Simulation summary

GGA-PBEsol run on Hf3ZrN4 (Cmmm), -1.5% biaxial strain in the (001) plane finished: density of states within about 0.2 eV of the Fermi level = 0.283 states/eV per atom, energy relative to the unstrained cell = 9.193 meV/atom, mean in-plane stress, positive in tension = -8.804 GPa
GGA-PBEsol run on CuC6 (P6/mmm, no. 191) finished: density of states within about 0.2 eV of the Fermi level = 0.236 states/eV per atom
GGA-PBEsol run on β-MoGe2 (I4/mmm) finished: density of states within about 0.2 eV of the Fermi level = 0.236 states/eV per atom, mean Fermi velocity = 3.976 10⁵ m/s
GGA-PBE run on SrNb3S6 (R3m, no. 160) finished: density of states within about 0.2 eV of the Fermi level = 0.754 states/eV per atom
GGA-PBEsol run on Ag2Cu2Al (R3m, no. 160), -1.6% (0001) biaxial strain finished: density of states within about 0.2 eV of the Fermi level = 0.287 states/eV per atom, energy relative to the unstrained cell = 5.609 meV/atom, mean in-plane stress, positive in tension = -3.978 GPa
r2SCAN meta-GGA run on PtIr3Si4 (P4mm) finished: density of states within about 0.2 eV of the Fermi level = 0.512 states/eV per atom
revTPSS run on HfNb3N4 (R-3m) finished: density of states within about 0.2 eV of the Fermi level = 0.391 states/eV per atom
GGA-PBEsol run on NbMoRh6 (P-6m2) finished: density of states within about 0.2 eV of the Fermi level = 0.694 states/eV per atom
r2SCAN meta-GGA run on PtNi3GeSi3 (Pm) finished: density of states within about 0.2 eV of the Fermi level = 0.281 states/eV per atom
GGA-PBE run on VAl (P4/mmm, no. 123) finished: density of states within about 0.2 eV of the Fermi level = 0.723 states/eV per atom, mean Fermi velocity = 3.588 10⁵ m/s, elastic constant C11 = 309.3 GPa, elastic constant C12 = 27.76 GPa, elastic constant C13 = 97.31 GPa, elastic constant C33 = 234.0 GPa
GGA-PBE run on L12 TiPt3 (remark: doubtful) finished: density of states within about 0.2 eV of the Fermi level = 0.359 states/eV per atom
DFT-LDA run on bcc wolfram finished: density of states within about 0.2 eV of the Fermi level = 0.466 states/eV per atom, mean Fermi velocity = 8.247 10⁵ m/s, shear modulus (Hill average) = 161.1 GPa, Young's modulus (Hill average) = 417.1 GPa, elastic constant C11 = 571.1 GPa, elastic constant C12 = 223.1 GPa [expt.: shear modulus 150 GPa, Young's modulus 406 GPa, C11 523.3 GPa (single crystal, 300 K, adiabatic), C12 205 GPa (cubic, single crystal, 298 K, adiabatic)]
GGA-PBE run on L12 LuAl3 (Pm-3m, no. 221) (remark: doubtful) finished: density of states within about 0.2 eV of the Fermi level = 0.342 states/eV per atom
rev-vdW-DF2 run on NbW2S5Se, sheet, uniaxially strained by +1.5% along a shortest lattice vector finished: density of states within about 0.2 eV of the Fermi level = 0.326 states/eV per atom, energy relative to the unstrained cell = 2.550 meV/atom, uniaxial stress, positive in tension = 1.796 N/m
DFT-LDA run on PdNiSi4 (R-3m, no. 166) finished: density of states within about 0.2 eV of the Fermi level = 0.337 states/eV per atom
r2SCAN meta-GGA run on YPt2InSb (P4/nmm, no. 129) finished: density of states within about 0.2 eV of the Fermi level = 0.509 states/eV per atom
GGA-PBEsol run on bct elemental tin (I4/mmm, no. 139), starting from the Immm structure finished: density of states within about 0.2 eV of the Fermi level = 0.532 states/eV per atom, mean Fermi velocity = 15.35 10⁵ m/s, shear modulus (Hill average) = 13.89 GPa, Young's modulus (Hill average) = 38.43 GPa, energy relative to the β-tin structure = 19.76 meV/atom, Poisson's ratio (Hill average) = 0.383 [expt.: Sn (I41/amd): shear modulus 18 GPa (cast), Poisson's ratio 0.34 (polycrystal, rolled); Sn (β, I41/amd): Young's modulus 54 GPa]
optB88-vdW run on Ti2NbN3 (I4/mmm, no. 139), +1.5% (001) biaxial strain finished: density of states within about 0.2 eV of the Fermi level = 0.463 states/eV per atom
DFT-LDA run on tantalum(III) nitride (TaN) (P63mc, no. 186) finished: density of states within about 0.2 eV of the Fermi level = 0.230 states/eV per atom, mean Fermi velocity = 3.296 10⁵ m/s
PBE+SOC run on TaMoS4, sheet, uniaxially strained in-plane by +1%, normal to a shortest lattice vector finished: density of states within about 0.2 eV of the Fermi level = 0.446 states/eV per atom
GGA-PBE run on antiperovskite Co3SnC (Pm-3m, no. 221), +1.2% (001) biaxial strain finished: density of states within about 0.2 eV of the Fermi level = 0.762 states/eV per atom, spin polarisation near the Fermi level = -26.05 %, largest spin moment on one atom = 0.670 μB, energy relative to the unstrained cell = 3.735 meV/atom, mean in-plane stress, positive in tension = 4.378 GPa
GGA-PBEsol run on 1T-palladium diselenide finished: density of states within about 0.2 eV of the Fermi level = 0.425 states/eV per atom, mean Fermi velocity = 5.231 10⁵ m/s
GGA-PBE run on Ta3Nb2C5 (R-3m, no. 166), -1% (0001) biaxial strain finished: density of states within about 0.2 eV of the Fermi level = 0.337 states/eV per atom, energy relative to the unstrained cell = 4.376 meV/atom, mean in-plane stress, positive in tension = -6.430 GPa
revPBE run on RuCoCdAl (P4mm, no. 99) finished: density of states within about 0.2 eV of the Fermi level = 1.004 states/eV per atom, mean Fermi velocity = 2.894 10⁵ m/s, spin polarisation near the Fermi level = -47.92 %, largest spin moment on one atom = 0.915 μB
r2SCAN meta-GGA run on ZrVSi2 (Pmn21, no. 31), under +1.8% shear between [001] and [010] finished: density of states within about 0.2 eV of the Fermi level = 0.578 states/eV per atom
GGA-PBEsol run on BaCoSO (Cmcm), +0.75% uniaxial strain along [010] finished: density of states within about 0.2 eV of the Fermi level = 0.640 states/eV per atom, largest spin moment on one atom = 2.199 μB, energy relative to the unstrained cell = 0.216 meV/atom, uniaxial stress, positive in tension = 0.516 GPa [expt.: BaCoSO (Cmcm): ordered moment 2.75 μB (for Co, at 3.5 K, by neutron diffraction, on a powder)]
GFN1-xTB (tight binding) run on NbW2S6, sheet, +1.2% uniaxial strain along a shortest lattice vector finished: density of states within about 0.2 eV of the Fermi level = 0.616 states/eV per atom, energy relative to the unstrained cell = 1.015 meV/atom, uniaxial stress, positive in tension = 1.007 N/m
GGA-PBEsol run on KYCoO3 (Imm2, no. 44) finished: density of states within about 0.2 eV of the Fermi level = 0.552 states/eV per atom, spin polarisation near the Fermi level = -96.69 %, largest spin moment on one atom = 0.838 μB
AM05 run on NbNi3 (Pmmn, no. 59), +1.2% (010) biaxial strain finished: density of states within about 0.2 eV of the Fermi level = 0.658 states/eV per atom
r2SCAN meta-GGA run on ZrMoSe3Te (P3m1, no. 156), -2.4% (0001) biaxial strain finished: density of states within about 0.2 eV of the Fermi level = 0.440 states/eV per atom
optB88-vdW run on NiAg2Cu4 (I4mm, no. 107), -3% (001) biaxial strain finished: density of states within about 0.2 eV of the Fermi level = 0.373 states/eV per atom
r2SCAN meta-GGA run on CdSnSe2 (P-6m2), at 6 GPa finished: density of states within about 0.2 eV of the Fermi level = 0.446 states/eV per atom